Computed values

Task: estimate the HSE06 with spin-orbit coupling result for Hg$_2$GeTe$_4$ (space group I-4).
Answer: share of the conduction edge's spins on one axis in HSE06 50 %, spin splitting at the conduction edge in HSE06 0.000 meV, band gap with spin-orbit coupling in HSE06 0.54 eV, spin splitting at the valence edge in HSE06 5 meV, split-off energy of the valence edge in HSE06 0.891 eV and Rashba coefficient of the conduction edge in HSE06 0.21 eV Å
Measurements on Hg2GeTe4 (I-4) find a band gap of 0.4 eV (polycrystal, Goldsmid-Sharp estimate from the measured Seebeck maximum).

Task: estimate the HSE06 with spin-orbit coupling result for Cs2Te2O5 (space group Amm2).
Answer: share of the conduction edge's spins on one axis in HSE06 98 %, spin splitting at the conduction edge in HSE06 20 meV, band gap with spin-orbit coupling in HSE06 3.16 eV, share of the valence edge's spins on one axis in HSE06 51 %, spin splitting at the valence edge in HSE06 12 meV and Rashba coefficient of the conduction edge in HSE06 0.51 eV Å

Task: estimate the HSE06 with spin-orbit coupling result for Bi$_2$Te$_2$S (space group R3m).
Answer: share of the conduction edge's spins on one axis in HSE06 50 %, spin splitting at the conduction edge in HSE06 51 meV, band gap with spin-orbit coupling in HSE06 0.50 eV, spin splitting at the valence edge in HSE06 70 meV, Rashba coefficient of the conduction edge in HSE06 0.75 eV Å and overall share of the conduction edge's spins on one axis in HSE06 50 %
In the lab, Bi2Te2S (R-3m) shows a band gap of 0.22 eV (polycrystal, from the Seebeck coefficient against temperature).

Task: estimate the HSE06 with spin-orbit coupling result for Ba$_2$CdAs$_2$ (space group Cmc2$_1$).
Answer: share of the conduction edge's spins on one axis in HSE06 51 %, spin splitting at the conduction edge in HSE06 0.000 meV, band gap with spin-orbit coupling in HSE06 0.98 eV, share of the valence edge's spins on one axis in HSE06 50 %, spin splitting at the valence edge in HSE06 1 meV and split-off energy of the valence edge in HSE06 0.221 eV

Task: estimate the HSE06 with spin-orbit coupling result for HTeO$_2$F (space group P2$_1$2$_1$2$_1$).
Answer: share of the conduction edge's spins on one axis in HSE06 100 %, spin splitting at the conduction edge in HSE06 68 meV, band gap with spin-orbit coupling in HSE06 4.60 eV, spin splitting at the valence edge in HSE06 54 meV, Rashba coefficient of the conduction edge in HSE06 0.43 eV Å and overall share of the conduction edge's spins on one axis in HSE06 86 %

Q: What does HSE06 with spin-orbit coupling give for SnC2SbH7 (space group R3m)?
A: The share of the conduction edge's spins on one axis in HSE06 is 50 %, the spin splitting at the conduction edge in HSE06 is 13 meV, the band gap with spin-orbit coupling in HSE06 is 1.74 eV, the spin splitting at the valence edge in HSE06 is 0.000 meV, the Rashba coefficient of the conduction edge in HSE06 is 0.75 eV Å and the Rashba coefficient of the valence edge in HSE06 is 0.00 eV Å.

Q: What does HSE06 with spin-orbit coupling give for TlCdAsTe$_3$ (space group R3m)?
A: The share of the conduction edge's spins on one axis in HSE06 is 50 %, the spin splitting at the conduction edge in HSE06 is 54 meV, the band gap with spin-orbit coupling in HSE06 is 0.28 eV, the spin splitting at the valence edge in HSE06 is 115 meV, the Rashba coefficient of the conduction edge in HSE06 is 1.51 eV Å and the overall share of the conduction edge's spins on one axis in HSE06 is 50 %.

Task: estimate the HSE06 with spin-orbit coupling result for K$_2$Bi$_2$Ta$_2$WO$_{12}$ (space group Ama2).
Answer: share of the conduction edge's spins on one axis in HSE06 100 %, spin splitting at the conduction edge in HSE06 74 meV, Rashba coefficient of the conduction edge in HSE06 0.55 eV Å and overall share of the conduction edge's spins on one axis in HSE06 100 %

Q: What does HSE06 with spin-orbit coupling give for ZrTe$_3$Cl$_6$ (space group P2)?
A: The share of the conduction edge's spins on one axis in HSE06 is 74 %, the spin splitting at the conduction edge in HSE06 is 84 meV, the band gap with spin-orbit coupling in HSE06 is 1.83 eV, the share of the valence edge's spins on one axis in HSE06 is 91 %, the spin splitting at the valence edge in HSE06 is 82 meV and the linear coefficient of the conduction edge's spin splitting in HSE06 is 0.49 eV Å.

Task: estimate the HSE06 with spin-orbit coupling result for HgIBr (space group Cmc2$_1$).
Answer: share of the conduction edge's spins on one axis in HSE06 65 %, spin splitting at the conduction edge in HSE06 15 meV, band gap with spin-orbit coupling in HSE06 2.67 eV, share of the valence edge's spins on one axis in HSE06 99 %, spin splitting at the valence edge in HSE06 40 meV and linear coefficient of the conduction edge's spin splitting in HSE06 0.27 eV Å
As measured, HgIBr (alloy, Cmc21) has a band gap of 2.7 eV (approximate absorption edge from UV-vis diffuse reflectance).

Q: What does HSE06 with spin-orbit coupling give for AgPbTeI (space group P3m1)?
A: The share of the conduction edge's spins on one axis in HSE06 is 50 %, the spin splitting at the conduction edge in HSE06 is 174 meV, the band gap with spin-orbit coupling in HSE06 is 0.92 eV, the spin splitting at the valence edge in HSE06 is 150 meV, the Rashba coefficient of the conduction edge in HSE06 is 2.34 eV Å and the Rashba coefficient of the valence edge in HSE06 is 0.05 eV Å.

Task: estimate the HSE06 with spin-orbit coupling result for alpha-HC(NH$_2$)$_2$SnI$_3$ (space group Amm2).
Answer: share of the conduction edge's spins on one axis in HSE06 99 %, spin splitting at the conduction edge in HSE06 33 meV, split-off energy of the conduction edge in HSE06 0.507 eV, band gap with spin-orbit coupling in HSE06 0.42 eV, share of the valence edge's spins on one axis in HSE06 62 % and spin splitting at the valence edge in HSE06 0.000 meV

Q: What does HSE06 with spin-orbit coupling give for BaGaSnH (space group P3m1)?
A: The share of the conduction edge's spins on one axis in HSE06 is 50 %, the spin splitting at the conduction edge in HSE06 is 0.000 meV, the band gap with spin-orbit coupling in HSE06 is 0.74 eV, the spin splitting at the valence edge in HSE06 is 0.000 meV, the split-off energy of the valence edge in HSE06 is 0.400 eV and the Rashba coefficient of the conduction edge in HSE06 is 0.09 eV Å.

Q: What does HSE06 with spin-orbit coupling give for AuSH (space group Aem2)?
A: The share of the conduction edge's spins on one axis in HSE06 is 99 %, the spin splitting at the conduction edge in HSE06 is 159 meV, the band gap with spin-orbit coupling in HSE06 is 2.27 eV, the share of the valence edge's spins on one axis in HSE06 is 99 %, the spin splitting at the valence edge in HSE06 is 2 meV and the Rashba coefficient of the conduction edge in HSE06 is 1.19 eV Å.

Task: estimate the HSE06 with spin-orbit coupling result for SrBiTe2Br (space group P3m1).
Answer: share of the conduction edge's spins on one axis in HSE06 50 %, spin splitting at the conduction edge in HSE06 157 meV, band gap with spin-orbit coupling in HSE06 0.80 eV, spin splitting at the valence edge in HSE06 194 meV, Rashba coefficient of the conduction edge in HSE06 1.99 eV Å and overall share of the conduction edge's spins on one axis in HSE06 50 %

Q: What does HSE06 with spin-orbit coupling give for Ag2HgI4 (space group I-4)?
A: The share of the conduction edge's spins on one axis in HSE06 is 50 %, the spin splitting at the conduction edge in HSE06 is 1 meV, the band gap with spin-orbit coupling in HSE06 is 1.95 eV, the spin splitting at the valence edge in HSE06 is 0.000 meV, the split-off energy of the valence edge in HSE06 is 0.919 eV and the linear coefficient of the conduction edge's spin splitting in HSE06 is 0.16 eV Å.
In the lab, Ag2HgI4 (I-4) shows a band gap of 2.45 eV (nanostructure, diffuse reflectance).